Calculated properties

r²SCAN+SOC gives Mg2Pb4Se5Te in P3m1 a hole effective mass (harmonic mean over directions) of 0.625 m_0.

HSE gives SrZnSi in I41md (remark: doubtful: it includes the strain energy of another functional's geometry) a ΔEf of -0.37 eV/atom.

HSE gives Ba2CdO3 in P-3m1, no. 164 a computed smallest valence-to-conduction band gap at the same k-point of 3.598 eV.

SOGGA11-X gives Be2CdHgSe4 in I-4, no. 82 a computed smallest valence-to-conduction band gap at the same k-point of 3.960 eV.

r²SCAN+SOC gives NbW4 in I4/m, no. 87 a N(E) within ~0.2 eV of EF of 0.365 states/eV per atom.

HSE06+BSE gives GaNbO4 (gallium orthoniobate) in F-43m, no. 216 (+1.5% axial strain in the [110] direction) an Eb (lowest direct exciton) of 2.567 eV, an energy of the lowest optically active exciton of 4.263 eV and a BSE refractive index at 589 nm of 1.677.

GGA-PBEsol predicts that HfMo2SiC4 in P3m1, no. 156 has an incompressibility of 204 GPa.

r²SCAN+D3(BJ) gives RbTaOI2Br2 in C2 (remark: doubtful) an average electron effective mass of 1.26 m_0.

GGA-PBEsol predicts that Al3GaAs2Sb2 in C2, no. 5 (remark: doubtful) has an ε∞ (isotropic average) of 12.08 and a zero-frequency electronic refractive index (directional average) of 3.476.

r²SCAN predicts that BaGa2O4 in P21 (on the lattice of SrGa2O4) has a lowest zone-center optical phonon frequency (negative if imaginary) of 59.23 1/cm, an ε∞ (isotropic average) of 3.312 and a zero-frequency electronic refractive index (directional average) of 1.820.

GAM predicts that MgInBr3 in Pm-3m, no. 221 has an atomic volume of 31.9 Å³/atom. Measurements on MgInBr3 (Pnma) find a volume of 28.69 Å³/atom (diffraction).

HSE predicts that Ag3CuAu2Sn2 in Amm2 has a computed band gap of 0.00 eV.

vdW-DF3-opt2 predicts that B11 TiAu (under +3.38% shear between [110] and [001]) (remark: without LO-TO splitting) has a highest optical phonon frequency at Γ of 289 1/cm.

MN15 gives AuCd2AlSe4 in I-42m a computed smallest valence-to-conduction band gap at the same k-point of 2.547 eV.

GGA-PBEsol gives Co4Si in I4/m, no. 87 (-1.5% axial strain in the [001] direction) a N(E) within ~0.2 eV of EF of 1.314 states/eV per atom, a spin polarisation near the Fermi level of -43.59 %, a maximum site-projected spin moment of 1.072 μ_B, an energy relative to the unstrained structure of 1.330 meV per atom and a uniaxial stress (+ tensile, − compressive) of -2.871 GPa.

r²SCAN gives Sr3SSe2 in Immm, no. 71 an atomic volume of 29.8 Å³/atom.

GGA-PBEsol gives Y2MnFe3Al4C2 in Fmmm an incompressibility of 161 GPa.

LDA predicts that Cu2PbSTeSe in P21, no. 4 has an atomic volume of 23.7 Å³/atom.

PET-OMat-S+D3(BJ) (machine-learned potential) gives magnesite (magnesium carbonate) in R-3c, no. 167 (-4.5% axial strain along [1-100] at fixed cross-section) an energy relative to the unstrained structure of 16.96 meV per atom and a uniaxial stress (+ tensile, − compressive) of -13.28 GPa.

GFN1-xTB (tight binding) predicts that Si3C2Ge in I-4m2, no. 119 ((100)-plane biaxial strain: -1.5%) has a N(E) within ~0.2 eV of EF of 0.077 states/eV per atom.

DSH+SOC gives Na3Ag2AuC6 in C2/m, no. 12 a computed band gap of 2.84 eV.

GGA-PBEsol gives CuAlSTe in Cc (+3% biaxial strain in the (001) plane, other dimensions held) an energy relative to the unstrained structure of 17.50 meV per atom and a mean biaxial stress (tension positive) of 3.973 GPa.

PET-OMAD-S (machine-learned potential) gives Ca2Cu2SbAs in P-6m2, no. 187 a lowest zone-center optical phonon frequency (negative if imaginary) of 41.80 1/cm.

PET-MAD-S 1.6 (machine-learned potential) predicts that WVC in P-3m1, no. 164 has an atomic volume of 11.6 Å³/atom.